Calculated properties

Compound	Space group	System	experiment	Method	Remark	Result
zinc blende BeSe	-	-0.75% (001) biaxial strain	-	PET-MAD-S 1.6 (machine-learned potential)	-	volume 17.1 Å³ per atom
Mo3Ta	Fm-3m	-	-	PBEsol	-	density 12.30 g/cm³; mean distance to the nearest neighbour 2.739 Å; lattice constant a 6.326 Å; mean distance from Mo to its 8 nearest neighbours 2.739 Å; mean distance from Ta to its 8 nearest neighbours 2.739 Å
TaTiC2	P4/mmm	-	-	r²SCAN	-	resistivity from phonons at 300 K (in the basal plane) 15.64 μΩ cm; resistivity from phonons at 300 K (along c) 14.58 μΩ cm; electron-phonon coupling constant λ 0.528; electrons' mean free path at 300 K 6.430 nm
AuCaSb	F-43m	-	AuCaSb (P63/mmc): volume 23.85 Å³/atom (diffraction)	PBEsol	-	volume 25.1 Å³ per atom
Mg2Si	Fm-3m	+0.5% biaxial strain in the (110) plane	unstrained Mg2Si (Fm-3m): highest zone-centre phonon 266.9 cm⁻¹ (300 K, infrared-active TO mode)	PBEsol	without LO-TO splitting	highest zone-center phonon 282 cm⁻¹
rutile SnO2	P42/mnm	uniaxially strained by +1% along [001], zero transverse strain	-	rigid-ion Morse (force field)	-	lowest optical phonon at the zone centre (negative if imaginary) 170.7 cm⁻¹
YZn	Pm-3m	on the lattice of YCd	-	LDA	-	density of states within about 0.2 eV of the Fermi level 1.169 states/eV per atom; mean Fermi velocity 3.001 10⁵ m/s
ZnMg2Te3	I-4m2	-	-	PBEsol	-	density 4.360 g/cm³; mean distance to the nearest neighbour 2.717 Å; lattice constant a 4.452 Å; mean distance from the Mg site to its 4 nearest neighbours 2.776 Å
HfN	Fm-3m	on the lattice of HfC	-	PBE+SOC	-	density of states within about 0.2 eV of the Fermi level 0.333 states/eV per atom; mean Fermi velocity 9.917 10⁵ m/s
CsCl-type AgLi	Pm-3m	-	-	PBE+D3(BJ)	without LO-TO splitting	highest zone-center phonon 354 cm⁻¹
antifluorite Rb2S	-	+1.6% (001) biaxial strain	unstrained Rb2S (Fm-3m): volume 37.31 Å³/atom (diffraction)	PBE+D3(BJ)	-	volume 39.0 Å³ per atom
NbC	Cmcm	-	-	r²SCAN	-	density of states within about 0.2 eV of the Fermi level 0.343 states/eV per atom; mean Fermi velocity 5.827 10⁵ m/s; Drude plasma energy (mean over directions) 5.313 eV; resistivity times mean free path, ρλ (mean over directions) 11.62 10⁻¹⁶ Ω m²